Simulation summary

Co2PtCuAl2 in P-4m2; MACE-MPA-0 (machine-learned potential); formation energy per atom: 0.00 eV/atom
rutile SnO2 in P42/mnm, +2% biaxial strain in the (001) plane; SevenNet-l3i5 (machine-learned potential); strain-induced change in total energy: 7.854 meV/atom; average in-plane stress (σxx + σyy)/2 (tensile > 0): 4.829 GPa
CaHfO2S in P4/mmm; DFT (PBEsol); lowest zone-center optical phonon frequency (negative if imaginary): -208.1 1/cm
Al4NPAs2 in R3m; DFT (r2SCAN); lattice parameter a: 3.761 Å; unit-cell edge length c: 37.04 Å; ρ: 3.325 g/cm^3; mean NN distance: 2.220 Å
AlB7As8 in Fmm2; GFN1-xTB (tight binding) (remark: doubtful: it relaxed to a cell whose proportions differ from the given one's by over 8%); volume per atom: 17.1 Å³/atom
Sn2BiTaO6 in R-3; DFT (LDA); computed direct gap Eg,dir: 2.056 eV
La2RuAlO6 in I4/m, -1% (001) biaxial strain; DFT (PBE); density of states within about 0.2 eV of the Fermi energy: 0.426 states/eV per atom; spin polarization P close to the Fermi level: -89.33 %; highest spin magnetic moment among all atomic sites: 0.678 μB
ordered Ga0.875Al0.125Sb in P3m1; DFT (PBE) (remark: doubtful: the gap is so narrow that the bands may be crossed or inverted); computed direct gap Eg,dir: 0.125 eV
lithium metal in Im-3m; MEAM (force field); G_VRH: 10.20 GPa; isotropic Young's modulus in the Voigt–Reuss–Hill (VRH) scheme: 25.18 GPa; elastic stiffness coefficient c11: 23.29 GPa; elastic stiffness coefficient c12: 12.07 GPa; elastic stiffness coefficient c44: 15.20 GPa; Voigt-Reuss-Hill Poisson ratio ν_VRH: 0.234; vs experiment: shear modulus 4.3 GPa (bcc), Young's modulus 10.7 GPa (298 K, Hill average of elastic constants measured by nanoindentation), C11 13.5 GPa (cubic, single crystal, 298 K, adiabatic), C12 11.44 GPa (bcc, single crystal, 298 K), C44 10.8 GPa (bcc, 78 K), Poisson's ratio 0.36 (bcc, 298 K)
InGa2N3 in Cm, -1% (001) biaxial strain; DFT (PBEsol); lattice parameter a: 12.06 Å; unit cell dimension b: 3.257 Å; unit-cell edge length c: 7.925 Å; ρ: 6.552 g/cm^3; mean NN distance: 1.966 Å; shortest In–X distance (X in the first shell): 2.081 Å
PtNi5Si3 in Amm2, -1.2% (001) biaxial strain; PET-OMat-S (machine-learned potential) (remark: doubtful: it relaxed to a cell whose proportions differ from the given one's by over 8%); volume per atom: 11.9 Å³/atom
Bi2FeInO6 in R3; DFT (r2SCAN); highest spin magnetic moment among all atomic sites: 4.071 μB
bcc cadmium; DFT (PBEsol) (remark: doubtful); average Fermi velocity: 14.34 10⁵ m/s; energy relative to hcp: 79.93 meV/atom
Mg3PtSe2Te2 in Pmmm; DFT (PBEsol); formation energy per atom: -0.65 eV/atom
GeSi5C6 in P3m1, -3% (0001) biaxial strain; DFT (PBEsol); strain-induced change in total energy: 37.05 meV/atom; average in-plane stress (σxx + σyy)/2 (tensile > 0): -19.50 GPa
titanium oxyfluoride in P4/mmm, under an applied pressure of 3 GPa; DFT (LDA); lattice parameter a: 3.828 Å; unit-cell edge length c: 3.629 Å; ρ: 3.181 g/cm^3; mean NN distance: 1.864 Å; vs experiment: TiOF2 (cubic, Pm-3m) at ambient pressure: density 3.09 g/cm³ (X-ray diffraction)